Simulation summary

With PET-OMat-S (machine-learned potential), we obtain for CoNi2Cu in I-4m2 a heat of formation of 0.1 eV atom⁻¹. Calculations on SnGe3O8 in Immm with DFT (PBE) yield a heat of formation of -1.6 eV atom⁻¹. Measurements on KNbO3 (orthorhombic perovskite, Amm2) find a formation enthalpy of -1336 kJ/mol (powder, 298 K, oxide melt solution calorimetry with thermochemical cycle). Calculations on rhombohedral KNbO3 in R3m (started as R3m) with vdW-DF-C09 (remark: doubtful: it includes the strain energy of another functional's geometry) yield a heat of formation of -2.8 eV atom⁻¹. With DFT (r2SCAN), we obtain for CdBeZn2Se2Te2 in Cmm2 a heat of formation of -0.6 eV atom⁻¹. With DFT (PBE), we obtain for Mg5ZnO6 in P-3m1 (remark: doubtful: it includes the strain energy of another functional's geometry) a heat of formation of -2.4 eV atom⁻¹. Calculations on Pd2Ni2GeSi3 in Pm with DFT (PBE) yield a heat of formation of -0.4 eV atom⁻¹. With vdW-DF2, we obtain for W2Nb2SeTe7 in P3m1 (remark: doubtful: it includes the strain energy of another functional's geometry) a heat of formation of 0.0 eV atom⁻¹. Measurements on V2N (P-31m) find a formation enthalpy of -264.5 kJ/mol (298 K). With r2SCAN+rVV10, we obtain for beta-divanadium nitride (remark: doubtful: it includes the strain energy of another functional's geometry) a heat of formation of -1.2 eV atom⁻¹. With LAK, we obtain for Hf3ZrNb2N6 in P3m1 (remark: doubtful: it includes the strain energy of another functional's geometry) a heat of formation of -1.5 eV atom⁻¹. Calculations on silver aluminum telluride in R3m with rSCAN (remark: doubtful: it includes the strain energy of another functional's geometry) yield a heat of formation of -0.3 eV atom⁻¹. With revPBE, we obtain for TaNbCN in P4/mmm (remark: doubtful: it includes the strain energy of another functional's geometry) a heat of formation of -0.8 eV atom⁻¹. Calculations on CrFeB in Fmmm with PET-OMat-S (machine-learned potential) yield a heat of formation of -0.3 eV atom⁻¹.